Calculated properties

revTPSS run on ordered Sn0.5Ge0.5 (C2/m) (remark: doubtful) finished: mean magnitude of the group velocity on the Fermi surface = 9.199 10⁵ m/s
PBEsol run on Ca3Pb (Pm-3m), +1.6% uniaxial strain along [001], other dimensions held finished: mean magnitude of the group velocity on the Fermi surface = 2.444 10⁵ m/s, energy difference ΔE with respect to the unstrained lattice = 1.293 meV atom⁻¹, longitudinal stress in uniaxial tension (+) or compression (−) = 0.828 GPa
PBE+SOC run on Tl-Bi compound TlBi2 (P6/mmm) (remark: doubtful) finished: mean magnitude of the group velocity on the Fermi surface = 9.169 10⁵ m/s
PBEsol run on tulameenite (FePt2Cu) (remark: not the ground state) finished: mean magnitude of the group velocity on the Fermi surface = 3.681 10⁵ m/s, near-EF spin polarization = -59.78 %, maximum spin magnetic moment on a single atom = 3.133 Bohr magnetons
PBE run on Ti-Nb compound TiNb (Pmmn) (remark: doubtful) finished: mean magnitude of the group velocity on the Fermi surface = 2.783 10⁵ m/s
PW91 run on ordered Si0.5Sn0.5 (P-3m1) (remark: doubtful) finished: mean magnitude of the group velocity on the Fermi surface = 4.227 10⁵ m/s
PBE run on B2 CuZr, +1% equibiaxial strain in (111) finished: mean magnitude of the group velocity on the Fermi surface = 2.924 10⁵ m/s
TPSS run on Au-Cd compound AuCd (P-6m2) (remark: doubtful) finished: mean magnitude of the group velocity on the Fermi surface = 11.75 10⁵ m/s
PBEsol run on ordered Mo0.5W0.5 (Pm-3m), using the NbW cell parameters (remark: doubtful) finished: mean magnitude of the group velocity on the Fermi surface = 5.329 10⁵ m/s
PBEsol run on Co-Fe compound CoFe (R-3m) finished: mean magnitude of the group velocity on the Fermi surface = 2.719 10⁵ m/s, maximum spin magnetic moment on a single atom = 2.364 Bohr magnetons; vs experiment: CoFe (CuZn type, Pm-3m): ordered moment = 3 μB (for Fe, ordered state)
PBEsol run on Ga-Al compound GaAl2 (I4/mmm) finished: mean magnitude of the group velocity on the Fermi surface = 13.38 10⁵ m/s
PBE run on Li-Cu compound LiCu (Pm-3m) (remark: doubtful) finished: mean magnitude of the group velocity on the Fermi surface = 9.165 10⁵ m/s
PBE run on In2NSb (R3m), +1.5% strain along the [11-20] axis, no transverse cell relaxation (remark: doubtful) finished: mean magnitude of the group velocity on the Fermi surface = 4.835 10⁵ m/s
LDA run on ordered TiSi0.5Sn0.5 (Pmmm), using the Ti2SiGe cell parameters (remark: doubtful) finished: mean magnitude of the group velocity on the Fermi surface = 3.674 10⁵ m/s
r²SCAN run on Au-Ni-Pd-Sn compound AuNiPdSn (P3m1) finished: mean magnitude of the group velocity on the Fermi surface = 4.326 10⁵ m/s
r²SCAN run on TiWN2 (titanium tungsten nitride) (P-6m2), +1% equibiaxial strain in (0001) finished: mean magnitude of the group velocity on the Fermi surface = 2.615 10⁵ m/s
PBE run on L12 Mg3Sn (remark: doubtful) finished: mean magnitude of the group velocity on the Fermi surface = 9.717 10⁵ m/s
PBEsol run on Ag-In compound AgIn (R-3m), +2% equibiaxial strain in (0001) (remark: doubtful) finished: mean magnitude of the group velocity on the Fermi surface = 11.70 10⁵ m/s, energy difference ΔE with respect to the unstrained lattice = 5.032 meV atom⁻¹
rev-vdW-DF2 run on YCl (yttrium chloride) (R-3m) finished: mean magnitude of the group velocity on the Fermi surface = 0.918 10⁵ m/s
PBE run on TiRuNiAl (P4mm) (remark: doubtful) finished: mean magnitude of the group velocity on the Fermi surface = 3.586 10⁵ m/s
PBEsol run on Pd-In compound PdIn3 (Pm-3m), using the PdCd3 cell parameters finished: mean magnitude of the group velocity on the Fermi surface = 11.35 10⁵ m/s, Hill-averaged shear modulus GH = 8.47 GPa, Hill Young's modulus EH = 24.94 GPa, C11 = 195.3 GPa, C12 = 129.4 GPa, C44 = 1.71 GPa
r²SCAN run on SbSe3 (P4/mmm), shear strain of +3.6% between the [001] and [100] directions (remark: doubtful) finished: mean magnitude of the group velocity on the Fermi surface = 10.79 10⁵ m/s
PBEsol run on Heusler FeCo2In, under uniaxial strain of +2% in the [111] direction finished: mean magnitude of the group velocity on the Fermi surface = 5.501 10⁵ m/s, maximum spin magnetic moment on a single atom = 2.799 Bohr magnetons, energy difference ΔE with respect to the unstrained lattice = 3.478 meV atom⁻¹, longitudinal stress in uniaxial tension (+) or compression (−) = 4.282 GPa
vdW-DF run on MnTe (manganese telluride) (P63/mmc), pressurized to 0.5 GPa finished: mean magnitude of the group velocity on the Fermi surface = 2.997 10⁵ m/s, maximum spin magnetic moment on a single atom = 3.999 Bohr magnetons; vs experiment: MnTe (NiAs type, P63/mmc) at ambient pressure: ordered moment = 5 μB (for Mn)
RPBE run on Ni-Mg compound NiMg (Pm-3m) (remark: doubtful) finished: mean magnitude of the group velocity on the Fermi surface = 4.076 10⁵ m/s
PW91 run on L12 Ni3Ge (Pm-3m) finished: mean magnitude of the group velocity on the Fermi surface = 1.583 10⁵ m/s, Hill-averaged shear modulus GH = 82.64 GPa, Hill Young's modulus EH = 216.3 GPa, C11 = 270.1 GPa, C12 = 147.1 GPa, C44 = 100.7 GPa; vs experiment: C11 = 263 GPa (L12), C12 = 143 GPa (single crystal), C44 = 103 GPa (single crystal)
TPSS run on Au-Cd compound Au3Cd (Fm-3m) (remark: doubtful) finished: mean magnitude of the group velocity on the Fermi surface = 14.00 10⁵ m/s
revPBE+D3(BJ) run on hcp Cd (P63/mmc) (remark: doubtful) finished: mean magnitude of the group velocity on the Fermi surface = 13.56 10⁵ m/s
rVV10 run on GaAlNSb (R3m) (remark: doubtful) finished: mean magnitude of the group velocity on the Fermi surface = 8.957 10⁵ m/s
PBEsol run on Ag-Mg compound AgMg (R-3m) (remark: doubtful) finished: mean magnitude of the group velocity on the Fermi surface = 11.19 10⁵ m/s
PBEsol run on Tl-Ga-Bi compound TlGaBi2 (P4/mmm) (remark: doubtful) finished: mean magnitude of the group velocity on the Fermi surface = 6.331 10⁵ m/s
PBEsol run on InAlNSb (R3m) (remark: doubtful) finished: mean magnitude of the group velocity on the Fermi surface = 3.924 10⁵ m/s